DFT results

Compound	Space group	Case	Functional	Remark	Result	measured
rhombohedral Si₂CGe	R3m	-	DFT (PBE)	-	density of states within about 0.4 eV of the Fermi level 0.222 states/eV per atom	-
monoclinic In₂Ga₄P₃As₃	Cm	-	DFT (PBEsol)	-	hole mass (harmonic mean over directions) 0.117 m_e; energy of mixing from In2PAs and Ga2PAs in the Cm structure 16.07 meV/atom	-
Ge2SSe	P21/m	sheet, 2 layers	rev-vdW-DF2	doubtful	hole mass (harmonic mean over directions) 0.313 m_e	-
CrB-type CaSi	Cmcm	-	rVV10	-	calculated band gap 0.00 eV	-
GeSiO4	P21/c	(001) surface, 9.4 Å film	DFT (PBE)	-	electron affinity 4.53 eV	-
Sb₄SeSTe₄	-	nanosheet	rSCAN	doubtful: it includes the strain energy of another functional's geometry	energy of mixing from Sb2SeTe2 and Sb2STe2 as such sheets -0.907 meV/atom	-
BaSrSi4	P2/m	La substituting for Ba, 1 in 4	r2SCAN meta-GGA	doubtful: it includes the strain energy of another functional's geometry	substitution energy -0.39 eV	-
HfMoN2	P-6m2	(11-20) surface, 4.5 Å film	DFT (PBE)	-	work function 3.62 eV	-
CsCaH3	R-3m	under -1% of biaxial strain in the (111) plane (on the ordered crystal's own axes)	HSEsol	-	calculated widest gap near the Fermi level 3.968 eV; calculated gap between filled and empty levels 3.968 eV	-
rhombohedral ordered InP₀.₆As₀.₄	R3m	(112̄0) facet, 8.4 Å thick film	DFT (PBEsol)	-	mean distance to the nearest neighbour 2.544 Å; distance between the film's outermost nuclei 7.099 Å; shortest distance between two atoms 2.513 Å	-
Pb2HfTiO6	Amm2	-	MACE-MPA-0 (machine-learned potential)	-	volume 14.0 Å³ per atom	-
B1 ScN	-	(110) facet, 6.3 Å thick film	DFT (PBEsol)	-	ionization energy 3.49 eV	-
wurtzite AlN	P63mc	O substituting for N, 6.25% O	DFT (PBEsol)	-	calculated widest gap near the Fermi level 3.723 eV; calculated gap between filled and empty levels 0.000 eV	undoped AlN (wurtzite, P63mc): band gap 6.2 eV (300 K, direct)
rhombohedral ordered SnSe₀.₅Te₀.₅	R3̄m	(112̄0) facet, 6.5 Å thick film	revPBE	-	work function 4.24 eV	-
monoclinic Cd₃Zn₂S₂Se₃	Cm	-	Stillinger-Weber (force field)	-	bulk modulus 65 GPa	-
ferroelectric orthorhombic HfO₂	-	V_Hf×, supercell of 24 atoms	r2SCAN+D3(BJ)-ATM	-	net spin moment of the cell 4 μB; largest spin moment on one atom 0.860 μB	-
neighborite (NaMgF₃)	-	V_F× (4-fold site), supercell of 40 atoms	r2SCAN meta-GGA	-	net spin moment of the cell 1 μB; largest spin moment on one atom 0.019 μB	-
tetragonal Ca₂CuO₂Cl₂	I4/mmm	-	DFT-LDA	-	volume 14.9 Å³ per atom	volume 15.99 Å³/atom (diffraction)
rhombohedral ordered Cd₀.₅Zn₀.₅O	R3m	P_O (next to 3 Cd and 1 Zn), substituted fraction x = 1/14	DFT (PBE)	-	substitution energy 4.17 eV	-
monoclinic CuNi₃I₈	C2/m	nanosheet, 1-layer	r2SCAN+rVV10	-	density of states within about 0.2 eV of the Fermi level 0.380 states/eV per atom; spin polarisation near the Fermi level -0.28 %; largest spin moment on one atom 1.350 μB	-
2H-CuGaO₂	-	Liᵢ×, pure-element reservoirs, 32-atom supercell	DFT (PBEsol)	-	formation energy 0.74 eV	-
B4C2SeS	-	sheet	PET-OMAD-S (machine-learned potential)	-	highest zone-centre vibration of the computed cell 971.5 cm⁻¹	-
Al2GaB3N3P3	P31m	(10-10) surface, 9.6 Å film	PW91	-	ionization energy 5.15 eV	-
monoclinic ordered AlP₀.₇₅As₀.₂₅	Cm	(010) facet, 9.8 Å thick film	DFT (PBE)	-	surface energy 0.84 J/m²	-
half-Heusler MnPtSb	-	(110) facet, 6.5 Å thick film	DFT (PBE)	doubtful	density of states within about 0.2 eV of the Fermi level 0.302 states/eV per atom; spin polarisation near the Fermi level 48.00 %	-
MgZn2O3	I-4m2	neutral O vacancy (next to 2 Mg and 2 Zn), 30-atom cell	DFT (PBEsol)	-	mean outward shift of the defect site's first shell of neighbours -0.107 Å; largest shift of a host atom 0.264 Å	-
chalcopyrite AgInSe2	I-42d	(110) surface, 4.3 Å film	r2SCAN meta-GGA	-	surface energy 0.31 J/m²	-
rhombohedral AgCuBr₂	R3m	(112̄0) facet, 8.4 Å thick film	HSEsol	-	electron affinity 4.03 eV	-
hexagonal La₅Sb₃	P6₃/mcm	V_La× (8-fold site), supercell of 32 atoms	r2SCAN meta-GGA	-	mean outward shift of the defect site's first shell of neighbours 0.012 Å; largest shift of a host atom 0.190 Å	-
monoclinic ordered Hf₀.₇₅Zr₀.₂₅Se₂	P2/m	As_Se (site 2 of 4), substituted fraction x = 1/16	DFT-LDA	doubtful: it includes the strain energy of another functional's geometry	substitution energy 1.87 eV	-
wurtzite AlAs	P6₃mc	(112̄0) facet, 12.0 Å thick film	r2SCAN meta-GGA	-	ionization energy 5.70 eV	AlAs (F-43m): ionisation energy 6 eV
monoclinic WTi₃Si₃Ge	Pm	V_Ti× (next to 2 Ge, 4 Si and 6 Ti), supercell of 32 atoms	r2SCAN meta-GGA	-	density of states within about 0.4 eV of the Fermi level 0.603 states/eV per atom	-